PET-MAD-S 1.6 (machine-learned potential) run on IrPtAl2 (R-3m), (4+4) SL finished: volume per atom = 14.0 Å³/atom
MACE-MPA-0 (machine-learned potential) run on BaSrCaMg (P4mm), (1+1) SL finished: volume per atom = 44.6 Å³/atom
r2SCAN meta-GGA run on TaZrInAl (P4mm) finished: volume per atom = 19.1 Å³/atom
DFT-LDA run on hcp Sn finished: volume per atom = 25.5 Å³/atom [measured: Sn (I41/amd): volume 27.05 Å³/atom (diffraction)]
PET-OMat-S (machine-learned potential) run on CdHgSn2Se2 (Pccm), (1+1) SL finished: volume per atom = 28.4 Å³/atom
AM05 run on AlB2-type MgB2 (P6/mmm) finished: volume per atom = 9.6 Å³/atom [measured: volume 9.68 Å³/atom (diffraction)]
r2SCAN meta-GGA run on Mo3W3Si2 (R32), (1+1) SL finished: volume per atom = 14.7 Å³/atom
MACE-MPA-0+D3(BJ) (machine-learned potential) run on Mg2SnGeO6 (C2/m), (1+1) SL finished: volume per atom = 10.1 Å³/atom
DFT (PBEsol) run on TaAlSi (P2_1/m), (4+4) SL finished: volume per atom = 15.3 Å³/atom
MS-B86bl run on TiNb (P-3m1), (4+4) SL finished: volume per atom = 17.9 Å³/atom
r2SCAN meta-GGA run on PdNi3Ge2 (P4mm) finished: volume per atom = 12.9 Å³/atom
DFT (PBEsol) run on Ag8InSbBi2 (P-4m2), (2+2) SL finished: volume per atom = 20.3 Å³/atom
rev-vdW-DF2 run on GeSSe (C2/m) finished: volume per atom = 27.4 Å³/atom
TM run on AlB2-type ZrB2 finished: volume per atom = 10.1 Å³/atom [measured: volume 10.18 Å³/atom (diffraction)]
PET-MAD-S 1.6 (machine-learned potential) run on Ba2ScBiN6 (P4/mmm), 2 + 2 superlattice finished: volume per atom = 16.1 Å³/atom
WC run on Co4CuAg (P4/mmm), (1+1) SL finished: volume per atom = 11.8 Å³/atom
DFT (PBEsol) run on LaYMnRh2 (Pmmm), (1+1) SL finished: volume per atom = 20.2 Å³/atom
HSE06 hybrid DFT run on LiLuPdSi (F-43m) finished: volume per atom = 16.0 Å³/atom
rigid-ion Morse (force field) run on ZrTiGe2O8 (I-4m2), (1+1) SL finished: volume per atom = 11.5 Å³/atom
DFT (PBEsol) run on Sr4Ag4AsPBi2 (P3m1), (2+2) SL finished: volume per atom = 26.2 Å³/atom
HSE06 hybrid DFT run on BaPtGaSnGe (Aem2), (1+1) SL finished: volume per atom = 23.4 Å³/atom
vdW-DF3-opt1 run on NbVCr4 (F-43m), (1+1) SL finished: volume per atom = 12.9 Å³/atom
r2SCAN+rVV10 run on TaNi (Pmma) finished: volume per atom = 13.9 Å³/atom
r2SCAN meta-GGA run on La4Se3S3 (Pm), (1+1) SL finished: volume per atom = 29.0 Å³/atom
SevenNet-0 (machine-learned potential) run on CoN (F-43m) finished: volume per atom = 9.6 Å³/atom
SCAN+rVV10 run on MgSiAsP (P-4), 2 + 2 superlattice finished: volume per atom = 21.8 Å³/atom
rev-vdW-DF2 run on SbGaSe2Te (R3m) finished: volume per atom = 28.6 Å³/atom
r2SCAN meta-GGA run on TaNbPd2 (Pmma), (1+1) SL finished: volume per atom = 16.5 Å³/atom
r2SCAN meta-GGA run on Zr2ZnN (Cmcm) finished: volume per atom = 15.6 Å³/atom
r2SCAN+D4 run on LiBSe2 (I-42d) finished: volume per atom = 17.5 Å³/atom
DFT (PBEsol) run on Zr3Sn (P6_3/mmc) finished: volume per atom = 21.4 Å³/atom [measured: Zr3Sn (Pm-3n): volume 22.31 Å³/atom (diffraction)]
DFT (PBEsol) run on NaSrSb (F-43m) finished: volume per atom = 36.1 Å³/atom